Computed values

Al3 Co1 Ti2 (space group No. 166) / r2SCAN / formation energy: -0.45 eV per atom
Al2 Be8 Co1 Ir1 (space group No. 115), under 3 GPa pressure / PBEsol / cell volume per atom: 8.9 Å3/atom
O6 Pb2 Ru1 Ta1 (space group No. 123), ε_biax = +1% in the (110) plane / PBEsol+DMFT / largest screened d-shell local moment in the paramagnetic phase: 0.552 μB / largest instantaneous d-shell magnetic moment: 1.348 μB / quasi-particle mass in units of the bare band mass: 1.824
F6 Pb1 Rh1 (space group No. 166), using the BaRhF6 cell parameters / r2SCAN / net magnetization: 0.12 Bohr magnetons per atom
Bi2O2Se (space group I4/mmm), -1.6% uniaxial strain along [100] / PET-OMat-S (machine-learned potential) / cell volume per atom: 18.9 Å3/atom [experimental value: unstrained Bi2O2Se (I4/mmm): volume = 18.49 Å³/atom (diffraction)]
Ge2 Sb2 Se5 (space group No. 8) / HSE06 / computed direct band gap: 0.405 eV
Cu1 Ni4 Pt5 (space group No. 123) / EAM (force field) (remark: without LO-TO splitting) / highest Γ-point phonon frequency: 245 cm^-1
Cd1 S3 Sn2 (space group No. 139) / MACE-MPA-0 (machine-learned potential) / cell volume per atom: 24.4 Å3/atom
Ru1 Ta5 (space group No. 65), under +1.5% shear between [010] and [100] / r2SCAN / average nearest-neighbour interatomic distance: 2.765 angstrom / minimum distance from Ta to its nearest neighbors: 2.755 angstrom / distance from Ta to its farthest first-shell neighbor: 3.332 angstrom
TaAu2 (space group Immm) / vdW-DF3-opt1 / formation energy: -0.11 eV per atom
C2 N2 Se1 (space group No. 61) / N12 (remark: doubtful: the result may have an error that comes from the set-up or the analysis) / me*: 1.53 m₀
Al2 As3 B2 N1 (space group No. 38), using the Ga2B2NAs3 cell parameters / rSCAN / average DOS within approximately ±0.2 eV of the Fermi level: 0.121 states/eV per atom
Co2 Ir2 Mn3 Pt1 (space group No. 42), using the Mn3Co2PtNi2 cell parameters / r2SCAN (remark: doubtful: it relaxed to a cell whose proportions differ from the given one's by over 8%) / net magnetization: 0.00 Bohr magnetons per atom
In1 S1 Sb1 Se2 (space group No. 156) / M05-2X / photon energy at which the absorption coefficient reaches 10 μm⁻¹: 3.639 eV / R(589 nm): 27.21 % / 589 nm refractive index: 3.181 / extinction coefficient at 589 nm: 0.000 / 193 nm refractive index: 2.283 / extinction coefficient at 193 nm: 3.438
C4 Nb2 W1 Zr1 (space group No. 160) / HSE12s / cell volume per atom: 11.1 Å3/atom
Al2 Ga5 P4 Sb3 (space group No. 160), ε_biax = -2.4% in the (10-10) plane / r2SCAN / cell volume per atom: 23.2 Å3/atom
Al4 C1 O4 (space group No. 36), under +4.5% shear between [010] and [100] / PBEsol / computed direct band gap: 3.827 eV
Cd2 K2 Sr1 Te4 (space group No. 12), (010)-plane biaxial strain: -2.4%, cell clamped out of plane / PBEsol / computed direct band gap: 1.159 eV
Ge4 Ir1 Ni4 Pd1 Si2 (space group No. 107) / MACE-MPA-0 (machine-learned potential) / cell volume per atom: 14.0 Å3/atom
Au8 Rh1 (space group No. 139), +1.5% uniaxial deformation along [001] / SOGGA / cell volume per atom: 16.4 Å3/atom
In1 S3 Sc1 (space group No. 10) / BLYP (remark: doubtful) / hole effective mass (harmonic mean over directions): 1.226 m₀
KAg2BiCl6 (space group R-3) / HSE06+BSE / Eb (lowest direct exciton): 0.938 eV / lowest optically allowed excitonic transition energy: 3.445 eV / BSE refractive index at 589 nm: 2.021
La1 Nb1 O6 Sr2 (space group No. 12) / r2SCAN (remark: doubtful) / me*: 0.93 m₀
As1 Pt5 Sc1 (space group No. 123) / PBEsol / cell volume per atom: 15.9 Å3/atom